Calculated properties

## InS, ultrathin sheet, two monolayers stacked with a 180° twist, sulfur above indium
optB88-vdW results
ionization potential: 6.46 eV

## monoclinic In3AlAs2P2 [Cm], (4+4) SL
revPBE results
electron effective mass: 0.04 m_e

## GaSb, sheet, two layers, parallel, Sb over Sb
DFT (LDA) results
density of states within about 0.2 eV of the Fermi level: 0.401 states/eV per atom
binding energy of the two layers: 0.239 J/m²

## cubic SrTiO3 [Pm-3m]
GLLB-SC results
electron effective mass: 0.73 m_e
lab value: electron mass 1.8 mₑ (roughly, a density-of-states mass, at light doping, below 9 K, from the electronic specific heat, on Nb-doped single crystals)

## WSSe, sheet, two layers, turned 180°, Se over W
HSE06@PBE results
remark: doubtful
ionization potential: 5.87 eV

## Bi2Te3, ultrathin sheet, bilayer, 0° twist, Te over deeper-lying Te
RPBE+D3 results
ionization potential: 5.05 eV

## C15 HfCo2 [Fd-3m]
LDA (VWN) results
density of states within about 0.4 eV of the Fermi level: 1.365 states/eV per atom
spin polarisation near the Fermi level: -13.66 %
largest spin moment on one atom: 0.301 μB

## tetragonal Pb2Sn2Se2TeS [P4/mmm], (1+1) SL
DFT-PBEsol results
formation energy: -0.42 eV/atom

## trigonal Ti4AlGaC2 [P-3m1], (2+2) SL
DFT-PBEsol results
volume: 13.5 Å³/atom

## Hf3CN [R-3]
DFT (LDA) results
formation energy: -1.26 eV/atom

## orthorhombic FeMnB2 [Pmn21]
PET-OMat-S (machine-learned potential) results
volume: 8.2 Å³/atom

## rhombohedral InScGaAlO6 [R3], (1+1) SL
MACE-MPA-0 (machine-learned potential) results
shear modulus (Hill average): 80.62 GPa
Young's modulus (Hill average): 210.9 GPa
elastic constant C11: 312.0 GPa
elastic constant C12: 144.8 GPa
elastic constant C13: 109.4 GPa
elastic constant C33: 297.8 GPa